formula & space group & system & theory & result & measured \\
\hline
BiTeCl & P63mc & +1% biaxial strain in the (0001) plane & PBE+D3(BJ) & volume 32.7 A^3/atom & - \\
BaCu2PBr & I4mm & +3% biaxial strain in the (001) plane & DFT (PBE) & calculated smallest valence-to-conduction band gap at the same k-point 1.056 eV & - \\
CsAuO2 & Cmcm & - & PBE+rVV10L & calculated smallest valence-to-conduction band gap at the same k-point 1.887 eV & - \\
Mg2SnBr6 & - & sheet, +0.8% biaxial strain in its plane & DFT (PBE) & electron affinity 3.35 eV & - \\
In$_2$GaAlO$_6$ & Cm & - & PBE0@PBE & calculated bandgap energy 3.70 eV & - \\
Y$_2$PtZn & P4/mmm & +0.5% (001) biaxial strain & PW91 & near-Fermi-level density of states (DOS, window half-width ≈ 0.2 eV) 0.597 states/eV per atom; Fermi velocity averaged over the Fermi surface 4.684 10⁵ m/s & - \\
InGaO$_3$ & R$\bar{3}$ & - & SevenNet-l3i5+D3(BJ) (machine-learned potential) & volume 11.4 A^3/atom & InGaO3 (P63/mmc): volume = 11.42 Å³/atom (diffraction) \\
tetragonal YOCl & P4/nmm & +3% biaxial strain in the (001) plane & DFT (PBEsol) & softest optical mode frequency at q = 0 (negative if unstable) 70.93 cm⁻¹; mean clamped-ion dielectric constant 4.416; orientationally averaged refractive index in the long-wavelength limit 2.101; refractive index difference n$_e$ − n$_o$ -0.065 & - \\
C & Fd$\bar{3}$m & -0.5% (111) biaxial strain & PET-OMat-S (machine-learned potential) & volume 5.7 A^3/atom & unstrained C (Fd-3m): volume = 5.67 Å³/atom (diffraction) \\
AuCuSn$_2$ & P$\bar{6}$m2 & +1.6% (0001) biaxial strain, out-of-plane dimension fixed & RPBE & near-Fermi-level density of states (DOS, window half-width ≈ 0.2 eV) 0.365 states/eV per atom & - \\
LiBiO$_2$ & P4mm & - & r²SCAN+D4 & formation enthalpy -1.59 eV per atom & - \\
Bi$_2$S$_3$ & - & two-dimensional structure & DFT (PBE) & ionization potential 6.46 eV & - \\